{"compound": "Zn4O3Te", "space_group": "I-42m", "method": "r2SCAN", "net spin moment [Bohr magnetons per atom]": 0.00}
{"compound": "Al2SbP", "space_group": "I-42d", "method": "r2SCAN+rVV10", "net spin moment [Bohr magnetons per atom]": 0.00}
{"compound": "MgMnFeTaO6", "space_group": "R3", "method": "r2SCAN+U with the gap of HSE06, with independent particles", "thin-film extinction coefficient (k) at λ = 365 nm": 0.17, "film refractive index at 365 nm": 2.15}
{"compound": "CuZn3InS5", "space_group": "P1", "method": "DD-r2SCANH with spin-orbit coupling", "DD-r2SCANH minimum direct gap minus fundamental gap [eV]": 0.00}
{"compound": "Rb2AgScBr6", "space_group": "Fm-3m", "method": "r2SCAN", "net spin moment [Bohr magnetons per atom]": 0.00}
{"compound": "TaMoN", "space_group": "P4/nmm", "method": "PBEsol", "V/N [Å³/atom]": 12.1, "experiment": "volume = 12.34 Å³/atom (diffraction)"}
{"compound": "inverse Heusler Fe2NiAl", "method": "r2SCAN", "bulk modulus B [GPa]": 181}
{"compound": "Hg2ZnSe3", "space_group": "Cc", "method": "HSE06", "calculated E_g (direct) [eV]": 0.58}
{"compound": "Al5As3S3", "space_group": "Cm", "method": "G0W0@r2SCAN, before the exciton", "calculated G₀W₀ quasiparticle gap (excitonic effects neglected) [eV]": 2.94}
{"compound": "Y2CrO6", "space_group": "I-42m", "method": "r2SCAN+U", "V/N [Å³/atom]": 13.5}
{"compound": "NbFe2B4", "space_group": "Immm", "method": "r2SCAN", "density ρ [g/cc]": 6.77, "E_compound − E_competing phases [meV/atom]": 33, "atomisation energy per atom [eV atom⁻¹]": 6.24, "total DOS at the Fermi energy [per eV per atom]": 0.32}
{"compound": "CuSn2Sb3", "space_group": "Cc", "system": "(13-1) surface", "method": "r2SCAN", "specific surface energy [J m⁻²]": 0.50}